- silica (P6$_2$22, hexagonal), ε_[0001] = +0.5%, uniaxial: HSE calculated smallest direct gap 7.691 eV [observed: unstrained SiO2 (P42/mnm): optical gap 8.75 eV (single crystal, 290 K, optical absorption threshold)]
- MoSeTe, 2D form: HSE calculated smallest direct gap 1.909 eV
- In6PAs3Sb2 (Pmm2): HSE calculated smallest direct gap 0.512 eV
- potassium niobate (Amm2, orthorhombic): HSE calculated smallest direct gap 4.324 eV
- ZnSnGe2O4 (I4mm): HSE calculated smallest direct gap 1.901 eV
- HgCd$_3$S$_3$Se (P3m1, trigonal): HSE06@PBE calculated smallest direct gap 0.860 eV
- rutile magnesium fluoride (P4$_2$/mnm, tetragonal), biaxially strained by +0.5% in the (001) plane: HSE06@PBE calculated smallest direct gap 9.303 eV [observed: unstrained MgF2 (P42/mnm): band gap 12.0 eV]
- hafnium titanium oxide HfTi$_2$O$_6$ (C2, monoclinic), sheared by +1.5% between the [010] and [100] axes: GGA-PBE calculated smallest direct gap 3.918 eV
- Ba-Sr-Ca-Sn compound BaSrCa$_2$Sn$_2$ (Pmn2$_1$, orthorhombic): HSE06@PBE (remark: doubtful: the step to a band edge, which was taken from another method's bands, may not hold here) calculated smallest direct gap 0.567 eV
- lithium lead hafnium selenide Li$_2$PbHfSe$_4$ (Pmm2, orthorhombic), at p = 1 GPa: HSE06@PBE calculated smallest direct gap 1.252 eV
- manganese phosphorus trisulfide (C2/m, monoclinic): HSE calculated smallest direct gap 3.062 eV, largest spin moment on one atom 4.444 μB [observed: optical gap 3.0 eV (monoclinic), ordered moment 4.43 μB (monoclinic layered, antiferromagnetic, for Mn, neutron powder diffraction)]
- ferroelectric orthorhombic hafnia: GW (G0W0@PBE) calculated smallest direct gap 6.185 eV [observed: HfO2 (phase not stated): smallest direct gap 5.9 eV]